First-principles data

Task: estimate the DFT (PBE) result for CuCo2Ge2 [Pmma].
Answer: cell length a 5.011 Å, unit cell dimension b 3.875 Å, unit-cell edge length c 6.677 Å, ρ 8.366 g cm⁻³, average distance from each atom to its closest neighbor 2.415 Å and shortest center-to-vertex distance in the Ge coordination polyhedron 2.378 Å

Q: What does PBE+D3(BJ) give for MgI2O6 [P3] (-0.8% (0001) biaxial strain)?
A: The cell length a is 5.543 Å, the unit-cell edge length c is 4.756 Å, the ρ is 4.910 g cm⁻³, the average distance from each atom to its closest neighbor is 1.867 Å, the shortest center-to-vertex distance in the O coordination polyhedron is 1.837 Å and the maximum first-shell O–neighbour separation r_max is 2.076 Å.

As measured, NaNbO3 (lueshite, Pbcm) has a density of 4.44 g/cm³.
Task: estimate the DFT (PBEsol) result for sodium niobate [Amm2].
Answer: cell length a 3.910 Å, unit cell dimension b 5.594 Å, unit-cell edge length c 5.652 Å, ρ 4.403 g cm⁻³, average distance from each atom to its closest neighbor 2.011 Å and shortest center-to-vertex distance in the Nb coordination polyhedron 1.873 Å

Task: estimate the r2SCAN meta-GGA result for zinc tin nitride [R3m].
Answer: cell length a 3.391 Å, unit-cell edge length c 16.43 Å, ρ 6.459 g cm⁻³, average distance from each atom to its closest neighbor 2.043 Å, shortest center-to-vertex distance in the Zn coordination polyhedron 2.034 Å and maximum first-shell Zn–neighbour separation r_max 2.106 Å

Task: estimate the PBE+D3(BJ) result for WMo2VTe8 [Pm] (+0.5% biaxial strain in the (001) plane).
Answer: cell length a 6.352 Å, unit cell dimension b 3.487 Å, unit-cell edge length c 13.04 Å, ρ 8.343 g cm⁻³, average distance from each atom to its closest neighbor 2.716 Å and shortest center-to-vertex distance in the Te coordination polyhedron 2.657 Å

Q: What does PBE+U give for GdPrIn [Pnma]?
A: The cell length a is 6.980 Å, the unit cell dimension b is 5.222 Å and the unit-cell edge length c is 10.23 Å.

Task: estimate the DFT (PBE) result for Ba2ZrTiO6 [Pmm2] (-0.75% (001) biaxial strain).
Answer: cell length a 4.117 Å, unit cell dimension b 8.135 Å, unit-cell edge length c 4.257 Å, ρ 5.938 g cm⁻³, average distance from each atom to its closest neighbor 2.150 Å and shortest center-to-vertex distance in the O coordination polyhedron 1.815 Å

Q: What does DFT (PBE) give for ordered Ge0.5Si0.5O2 [P6_3]?
A: The cell length a is 5.136 Å, the unit-cell edge length c is 8.944 Å, the ρ is 2.677 g cm⁻³ and the average distance from each atom to its closest neighbor is 1.645 Å.

When Na3SbS4 (I-43m) is measured, a = 7.191 Å (powder XRD).
Task: estimate the r2SCAN meta-GGA result for β-sodium thioantimonate.
Answer: cell length a 7.171 Å, ρ 2.873 g cm⁻³ and average distance from each atom to its closest neighbor 2.570 Å

Q: What does r2SCAN meta-GGA give for WGeSi [Ibam]?
A: The cell length a is 7.986 Å, the unit cell dimension b is 9.267 Å, the unit-cell edge length c is 4.619 Å, the ρ is 11.06 g cm⁻³, the average distance from each atom to its closest neighbor is 2.615 Å and the shortest center-to-vertex distance in the Si coordination polyhedron is 2.614 Å.

Task: estimate the DFT (PBEsol) result for Y2ZnO4 [I4/mmm] (at 4 GPa).
Answer: cell length a 3.864 Å, unit-cell edge length c 11.26 Å, ρ 6.068 g cm⁻³, average distance from each atom to its closest neighbor 2.104 Å and mean Zn-site bond distance (CN = 4) 1.932 Å

Task: estimate the DFT (PBEsol) result for ordered Ge0.375Si0.625 [P3m1].
Answer: cell length a 3.894 Å, unit-cell edge length c 12.84 Å, ρ 3.528 g cm⁻³, average distance from each atom to its closest neighbor 2.377 Å, shortest center-to-vertex distance in the Ge coordination polyhedron 2.393 Å and maximum first-shell Ge–neighbour separation r_max 2.466 Å

Q: What does DFT (PBEsol) give for GaAlNP [Pmc2_1] (-0.75% (001) biaxial strain)?
A: The cell length a is 3.480 Å, the unit cell dimension b is 5.993 Å, the unit-cell edge length c is 5.707 Å, the ρ is 3.954 g cm⁻³, the average distance from each atom to its closest neighbor is 2.035 Å and the shortest center-to-vertex distance in the Al coordination polyhedron is 1.897 Å.

Experimentally, unstrained MnOTe (phase not stated) has a density of 5.08 g/cm³ (powder).
Task: estimate the DFT (PBEsol) result for MnOTe [Imm2] (+1% biaxial strain in the (001) plane).
Answer: cell length a 6.949 Å, unit cell dimension b 6.949 Å, unit-cell edge length c 9.476 Å, ρ 5.764 g cm⁻³, average distance from each atom to its closest neighbor 2.160 Å and shortest center-to-vertex distance in the Te coordination polyhedron 2.676 Å

Experimentally, unstrained ZnSe (cubic, F-43m) has a density of 5.3 g/cm³. Experimentally, unstrained ZnSe (sphalerite, F-43m) has a = 5.668 Å (298 K).
Q: What does DFT (PBEsol) give for zinc selenide (+1% [111] uniaxial strain)?
A: The cell length a is 5.648 Å, the ρ is 5.323 g cm⁻³, the average distance from each atom to its closest neighbor is 2.444 Å, the shortest center-to-vertex distance in the Se coordination polyhedron is 2.444 Å, the maximum first-shell Se–neighbour separation r_max is 2.452 Å and the average transverse strain is -0.244 %.

Measurements on SnS (orthorhombic, Pnma) find a = 4.329 Å (a, setting, XRD, on the paper's own axes). Measurements on unstrained SnS (Pnma) find a density of 5.08 g/cm³ (288 to 298 K).
Q: What does rev-vdW-DF2 give for α-tin monosulfide [Pnma] (+1% [001] uniaxial strain)?
A: The cell length a is 11.32 Å, the unit cell dimension b is 4.011 Å, the unit-cell edge length c is 4.359 Å, the ρ is 5.060 g cm⁻³, the average distance from each atom to its closest neighbor is 2.652 Å and the shortest center-to-vertex distance in the S coordination polyhedron is 2.652 Å.

Q: What does DFT-LDA give for ordered Ga0.5Al1.5O3 [R3]?
A: The cell length a is 4.785 Å, the unit-cell edge length c is 12.99 Å, the ρ is 4.771 g cm⁻³, the average distance from each atom to its closest neighbor is 1.855 Å, the shortest center-to-vertex distance in the Al coordination polyhedron is 1.849 Å and the maximum first-shell Al–neighbour separation r_max is 1.965 Å.

Task: estimate the DFT (PBE) result for NbNO [I4_1md].
Answer: cell length a 3.933 Å, unit-cell edge length c 10.38 Å, ρ 5.085 g cm⁻³, average distance from each atom to its closest neighbor 1.939 Å, shortest center-to-vertex distance in the O coordination polyhedron 1.971 Å and maximum first-shell O–neighbour separation r_max 1.971 Å

Q: What does r2SCAN meta-GGA give for TiWAl6 [C2/m] (-1.5% [010] uniaxial strain)?
A: The cell length a is 9.230 Å, the unit cell dimension b is 3.721 Å, the unit-cell edge length c is 7.674 Å, the ρ is 5.446 g cm⁻³, the average distance from each atom to its closest neighbor is 2.669 Å and the shortest center-to-vertex distance in the Ti coordination polyhedron is 2.670 Å.

Q: What does DFT (PBEsol) give for a 2D sheet of ScSbSeTe2?
A: The cell length a is 4.060 Å, the average distance from each atom to its closest neighbor is 2.866 Å, the thickness t measured between outermost atomic centres is 6.826 Å, the shortest center-to-vertex distance in the Se coordination polyhedron is 2.847 Å and the maximum first-shell Se–neighbour separation r_max is 3.017 Å.

Measurements on Ca4Bi2O (I4/mmm) find a = 4.719 Å.
Q: What does DFT (PBEsol) give for Ca4Bi2O [I4/mmm]?
A: The cell length a is 4.695 Å, the unit-cell edge length c is 16.35 Å, the ρ is 5.474 g cm⁻³ and the average distance from each atom to its closest neighbor is 2.684 Å.

Q: What does DFT (PBEsol) give for Mg2InGa3O8 [R-3m]?
A: The cell length a is 5.976 Å, the unit-cell edge length c is 15.00 Å, the ρ is 5.377 g cm⁻³ and the average distance from each atom to its closest neighbor is 2.005 Å.

Q: What does rVV10 give for Au2Bi2PNCl2 [R3m] (at 1.5 GPa)?
A: The cell length a is 3.957 Å, the unit-cell edge length c is 42.55 Å, the ρ is 8.009 g cm⁻³ and the average distance from each atom to its closest neighbor is 2.503 Å.

Task: estimate the r2SCAN meta-GGA result for Ta2Al3C4 [P6_3/mmc] (+1% (11-20) biaxial strain).
Answer: cell length a 3.302 Å, unit-cell edge length c 21.71 Å, ρ 8.018 g cm⁻³, average distance from each atom to its closest neighbor 2.055 Å, shortest center-to-vertex distance in the Ta coordination polyhedron 2.209 Å and maximum first-shell Ta–neighbour separation r_max 2.479 Å